Computed values

With PET-OMat-S+D3(BJ) (machine-learned potential), we obtain for ordered Mg0.5Zn0.5S0.875Se0.125 (P3m1) (remark: without LO-TO splitting) a top optical phonon of 411 cm-1.
With DFT (r2SCAN), we obtain for S1 Se2 Te3 Zn6 (P3m1) (remark: without LO-TO splitting) a top optical phonon of 312 cm-1.
With DFT (r2SCAN), we obtain for Ag1 Cu4 Ti1 (F-43m) (+4.5% shear, axes [001] and [110]) (remark: without LO-TO splitting) a top optical phonon of 361 cm-1.
With DFT-PBEsol, we obtain for ordered ScTa0.5Nb0.5Ge (P-4m2) (remark: without LO-TO splitting) a top optical phonon of 252 cm-1.
With DFT-PBEsol, we obtain for C1 Ga1 Ta1 Ti1 (P-3m1) (-1.5% isotropic strain within the (0001) plane) (remark: without LO-TO splitting) a top optical phonon of 714 cm-1.
Calculations on TiSi2-type TiGe2 (-1.5% strain applied along the [001] axis) with PET-OMAD-S (machine-learned potential) (remark: without LO-TO splitting) yield a top optical phonon of 330 cm-1.
Calculations on Cd3HgMn2Te6 (P3m1) with DFT (r2SCAN) (remark: not the ground state; without LO-TO splitting) yield a top optical phonon of 197 cm-1.
With bond-order (force field), we obtain for SC16 GaAs (+0.75% isotropic strain within the (111) plane) (remark: without LO-TO splitting) a top optical phonon of 316 cm-1. Measurements on unstrained GaAs (F-43m) find a highest zone-centre phonon of 268.2 cm⁻¹ (far-infrared ellipsometry).
Calculations on hexagonal Mg3BN3 (+1.5% biaxial (0001) strain at constant perpendicular cell length) with hybrid DFT (HSE06) (remark: without LO-TO splitting) yield a top optical phonon of 1855 cm-1.
Calculations on PdSn2 (Pnnm) with DFT-PBEsol (remark: without LO-TO splitting) yield a top optical phonon of 195 cm-1.
With MACE-MPA-0 (machine-learned potential), we obtain for Nb2 O6 Pb1 (C2/m) (-1.5% isotropic strain within the (001) plane) (remark: without LO-TO splitting) a top optical phonon of 794 cm-1.
Calculations on Sr2CdO3 (Immm) (on the lattice of Ca2CdO3) with DFT-PBEsol (remark: without LO-TO splitting) yield a top optical phonon of 473 cm-1.